Calculated properties

1. Hf3ZrMo8 in R3m: DFT (PBEsol) lattice constant a 5.307 Å, unit-cell edge length c 25.99 Å, calculated density 10.96 g/cm^3, mean nearest-neighbour distance 2.802 Å, shortest Hf nearest-neighbour distance 3.100 Å, largest Hf–ligand distance in the first coordination shell 3.256 Å
2. InGa2AlO6 in Cm, +1% equibiaxial strain in (001): HSE06@PBE computed energy gap 4.0 eV
3. Ga5AlPSb5 in Cm: DFT (PBEsol) (remark: doubtful: it includes the strain energy of another functional's geometry) formation energy -0.1 eV/atom
4. cubic LaAlO3, ε_[110] = -3%, uniaxial: PBE+D3(BJ) computed energy gap 3.0 eV [observed: unstrained LaAlO3 (amorphous): band gap 5.6 eV]
5. hexagonal BN, ε_[11-20] = -0.8%, uniaxial: DFT-LDA mean atomic volume 9 Å3/atom [observed: unstrained BN (P63/mmc): volume 9.04 Å³/atom (diffraction)]
6. LaYAl2O6 in P4/mmm: HSE06@PBE computed minimum direct band gap 5.319 eV
7. PtNiSi in F-43m: DFT (PBE) formation energy -0.2 eV/atom
8. MgZnO2 in P4/mmm, +2% uniaxial strain along [100]: LDA (VWN) m_e* 0.25 m_0
9. VWO5 in I4mm, at a pressure of 7.5 GPa: r2SCAN meta-GGA lattice constant a 5.069 Å, unit-cell edge length c 8.564 Å, calculated density 4.751 g/cm^3, mean nearest-neighbour distance 1.787 Å, shortest W nearest-neighbour distance 1.789 Å, largest W–ligand distance in the first coordination shell 1.856 Å
10. FePtPdNi in Pmmm: DFT (PBEsol) formation energy -0.1 eV/atom
11. HgMn5Se2Te4 in P3m1: DFT-LDA mean atomic volume 28 Å3/atom
12. Th2N2BrCl in P2_1/m, +3% equibiaxial strain in (001): MACE-MPA-0 (machine-learned potential) mean atomic volume 22 Å3/atom
13. S3Cl2 in P2_1/c: PBE+D3(BJ) formation energy -0.2 eV/atom
14. Na2NiO2 in I4/mmm: LAK (remark: not the ground state) magnetic moment per atom 0.4 μ_B/atom
15. Sn2Cd4Se3Te3 in P3m1: DFT (PBEsol) formation energy -0.3 eV/atom
16. SnGeO4 in P2_1/c, -0.5% equibiaxial strain in (001): vdW-DF2 mean atomic volume 12 Å3/atom